## LiZn6Mo16TcO56 (space group P1, no. 1)
r²SCAN results
remark: the magnetic order is undecided
largest atomic moment: 2.11 μB
magnetisation: 0.03 T
lead of parallel spins over the best other order: 0.0 meV per magnetic atom

## Sr2NiWO6 (space group I4/m)
r²SCAN results
largest atomic moment: 1.66 μB
magnetisation: 0.00 T
lead of parallel spins over the best other order: -24 meV per magnetic atom
expt.: ordered moment = 1.9 μB (tetragonal B-site ordered double perovskite, for Ni, 1.5 K, neutron powder diffraction)